DFT results

* monoclinic BiCdS$_{2}$Br [C2/m, No. 12]: DFT-r2SCAN dE_g/dP 33.0 meV/GPa, computed change in band gap per unit volumetric strain -1.25 eV, computed a$_{V}$ (lowest direct gap) -1.25 eV, incompressibility K 37.9 GPa
* tetragonal ordered CdTe$_{0.5}$S$_{0.5}$ [I-42d, No. 122]: r2SCAN+rVV10 dE_g/dP 55.0 meV/GPa, computed change in band gap per unit volumetric strain -2.85 eV, computed a$_{V}$ (lowest direct gap) -2.85 eV, incompressibility K 51.8 GPa
* orthorhombic RbCdAuS$_{2}$ [Pcca, No. 54]: r2SCAN+rVV10 dE_g/dP -15.0 meV/GPa, computed change in band gap per unit volumetric strain 0.36 eV, computed a$_{V}$ (lowest direct gap) -0.99 eV, incompressibility K 24.1 GPa
* monoclinic K$_{3}$Sn(HF$_{2}$)F$_{6}$ [C2/c, No. 15]: DFT-r2SCAN dE_g/dP 60.6 meV/GPa, computed change in band gap per unit volumetric strain -1.51 eV, computed a$_{V}$ (lowest direct gap) -1.50 eV, incompressibility K 25.0 GPa
* orthorhombic La$_{2}$NiO$_{3}$F$_{2}$ [Cccm, No. 66]: r2SCAN+U dE_g/dP -10.9 meV/GPa, computed change in band gap per unit volumetric strain 1.15 eV, computed a$_{V}$ (lowest direct gap) 1.01 eV, log-log slope of magnetic moment versus volume 0.08, incompressibility K 105 GPa
* monoclinic HfSnS$_{4}$ [C2/m, No. 12]: r2SCAN+rVV10 dE_g/dP -157 meV/GPa, computed change in band gap per unit volumetric strain 4.08 eV, computed a$_{V}$ (lowest direct gap) 3.07 eV, incompressibility K 25.9 GPa
* IrPSe [Pca21]: DFT-r2SCAN dE_g/dP -4.7 meV/GPa, computed change in band gap per unit volumetric strain 0.86 eV, computed a$_{V}$ (lowest direct gap) -2.45 eV, incompressibility K 182 GPa
* Ba2ZnAs2 [Cmc21]: r2SCAN+rVV10 dE_g/dP 20.6 meV/GPa, computed change in band gap per unit volumetric strain -0.72 eV, computed a$_{V}$ (lowest direct gap) -1.34 eV, incompressibility K 34.9 GPa
* monoclinic Ba$_{6}$BiSb$_{2}$As [P2$_{1}$/c, No. 14]: r2SCAN+rVV10 dE_g/dP 4.9 meV/GPa, computed change in band gap per unit volumetric strain -0.11 eV, computed a$_{V}$ (lowest direct gap) -0.10 eV, incompressibility K 22.9 GPa
* rhombohedral iron(III) bromide [R-3, No. 148]: r2SCAN+U+rVV10 dE_g/dP -39.7 meV/GPa, computed change in band gap per unit volumetric strain 0.69 eV, computed a$_{V}$ (lowest direct gap) 1.01 eV, log-log slope of magnetic moment versus volume 0.07, incompressibility K 17.3 GPa
* hexagonal LiBaP [P6$_{3}$/mmc, No. 194]: r2SCAN+rVV10 dE_g/dP -36.3 meV/GPa, computed change in band gap per unit volumetric strain 1.57 eV, computed a$_{V}$ (lowest direct gap) 0.94 eV, incompressibility K 43.2 GPa
* C12H14CuO7P2 [C2/c]: r2SCAN+rVV10 dE_g/dP -32.6 meV/GPa, computed change in band gap per unit volumetric strain 0.55 eV, computed a$_{V}$ (lowest direct gap) 0.45 eV, incompressibility K 17.0 GPa
* Ruddlesden-Popper K$_{3}$Ni$_{2}$F$_{7}$: r2SCAN+U dE_g/dP 19.3 meV/GPa, computed change in band gap per unit volumetric strain -1.24 eV, computed a$_{V}$ (lowest direct gap) -1.27 eV, log-log slope of magnetic moment versus volume 0.04, incompressibility K 64.1 GPa
* monoclinic chromium tantalate [C2/m, No. 12]: r2SCAN+U dE_g/dP 10.2 meV/GPa, computed change in band gap per unit volumetric strain -1.92 eV, computed a$_{V}$ (lowest direct gap) -1.93 eV, log-log slope of magnetic moment versus volume 0.20, incompressibility K 189 GPa [measured: CrTaO4 (alloy, P42/mnm): bulk modulus 181 GPa]
* triclinic BaRuF$_{6}$ [P-1, No. 2]: DFT-r2SCAN dE_g/dP -12.3 meV/GPa, computed change in band gap per unit volumetric strain 0.51 eV, computed a$_{V}$ (lowest direct gap) 0.24 eV, log-log slope of magnetic moment versus volume 0.03, incompressibility K 41.8 GPa
* triclinic C$_{19}$H$_{20}$O$_{4}$ [P1, No. 1]: r2SCAN+rVV10 dE_g/dP -145 meV/GPa, computed change in band gap per unit volumetric strain 1.88 eV, computed a$_{V}$ (lowest direct gap) 1.82 eV, incompressibility K 12.9 GPa
* triclinic GaSe$_{2}$ [P-1, No. 2]: r2SCAN+rVV10 dE_g/dP 13.2 meV/GPa, computed change in band gap per unit volumetric strain -0.25 eV, computed a$_{V}$ (lowest direct gap) -0.76 eV, incompressibility K 19.2 GPa
* tetragonal Ag$_{2}$GaSbSe$_{4}$ [I-4, No. 82]: r2SCAN+rVV10 dE_g/dP -5.9 meV/GPa, computed change in band gap per unit volumetric strain 0.31 eV, computed a$_{V}$ (lowest direct gap) 1.45 eV, incompressibility K 52.9 GPa
* Pb2Ni(PO4)2 [P21/c]: r2SCAN+U dE_g/dP 16.0 meV/GPa, computed change in band gap per unit volumetric strain -1.11 eV, computed a$_{V}$ (lowest direct gap) -1.11 eV, log-log slope of magnetic moment versus volume -0.01, incompressibility K 69.1 GPa
* monoclinic MnGeO$_{2}$ [P2$_{1}$, No. 4]: r2SCAN+U+rVV10 dE_g/dP -115 meV/GPa, computed change in band gap per unit volumetric strain 5.94 eV, computed a$_{V}$ (lowest direct gap) 5.06 eV, log-log slope of magnetic moment versus volume 0.10, incompressibility K 51.6 GPa
* orthorhombic CaMgS$_{2}$ [Cmcm, No. 63]: DFT-r2SCAN dE_g/dP -40.1 meV/GPa, computed change in band gap per unit volumetric strain 2.33 eV, computed a$_{V}$ (lowest direct gap) 2.50 eV, incompressibility K 58.0 GPa
* ZnNiMnO4 [P4122]: r2SCAN+U dE_g/dP 6.5 meV/GPa, computed change in band gap per unit volumetric strain -1.25 eV, computed a$_{V}$ (lowest direct gap) -2.29 eV, log-log slope of magnetic moment versus volume 0.44, incompressibility K 191 GPa
* orthorhombic BaV$_{2}$O$_{5}$ [Pmmn, No. 59]: r2SCAN+U dE_g/dP -17.3 meV/GPa, computed change in band gap per unit volumetric strain 0.98 eV, computed a$_{V}$ (lowest direct gap) 0.08 eV, log-log slope of magnetic moment versus volume 0.17, incompressibility K 56.5 GPa
* rhombohedral ordered MgTe$_{0.5}$Se$_{0.5}$ [R3m, No. 160]: r2SCAN+rVV10 dE_g/dP 59.4 meV/GPa, computed change in band gap per unit volumetric strain -2.58 eV, computed a$_{V}$ (lowest direct gap) -2.58 eV, incompressibility K 43.5 GPa
* trigonal NiHfTeO$_{6}$ [P-31c, No. 163]: r2SCAN+U dE_g/dP 26.5 meV/GPa, computed change in band gap per unit volumetric strain -3.52 eV, computed a$_{V}$ (lowest direct gap) -3.71 eV, log-log slope of magnetic moment versus volume 0.00, incompressibility K 133 GPa
* Mn(SO4)2 [C2/m]: r2SCAN+U+rVV10 dE_g/dP 20.2 meV/GPa, computed change in band gap per unit volumetric strain -0.33 eV, computed a$_{V}$ (lowest direct gap) -0.76 eV, log-log slope of magnetic moment versus volume 0.10, incompressibility K 16.5 GPa
* trigonal MgZnNiTi$_{3}$O$_{9}$ [P3, No. 143]: r2SCAN+U dE_g/dP -4.1 meV/GPa, computed change in band gap per unit volumetric strain 0.78 eV, computed a$_{V}$ (lowest direct gap) 0.77 eV, log-log slope of magnetic moment versus volume 0.01, incompressibility K 189 GPa
* triclinic magnesium hexafluoroarsenate [P-1, No. 2]: r2SCAN+rVV10 dE_g/dP 39.4 meV/GPa, computed change in band gap per unit volumetric strain -0.99 eV, computed a$_{V}$ (lowest direct gap) -0.99 eV, incompressibility K 25.0 GPa
* tetragonal Ga$_{2}$SnTe [I-42d, No. 122]: r2SCAN+rVV10 dE_g/dP 133 meV/GPa, computed change in band gap per unit volumetric strain -6.23 eV, computed a$_{V}$ (lowest direct gap) -6.23 eV, incompressibility K 46.7 GPa
* hexagonal silica [P6$_{3}$22, No. 182]: DFT-r2SCAN dE_g/dP 43.2 meV/GPa, computed change in band gap per unit volumetric strain -1.44 eV, computed a$_{V}$ (lowest direct gap) -1.89 eV, incompressibility K 33.3 GPa [measured: SiO2 (amorphous): bulk modulus 36.9 GPa]
* monoclinic BaCa$_{2}$CoF$_{8}$ [P2/m, No. 10]: r2SCAN+U dE_g/dP 12.4 meV/GPa, computed change in band gap per unit volumetric strain -0.95 eV, computed a$_{V}$ (lowest direct gap) -0.81 eV, log-log slope of magnetic moment versus volume 0.03, incompressibility K 76.6 GPa
* BiAlSe [P21/m]: r2SCAN+rVV10 dE_g/dP -158 meV/GPa, computed change in band gap per unit volumetric strain 2.73 eV, computed a$_{V}$ (lowest direct gap) 1.24 eV, incompressibility K 17.3 GPa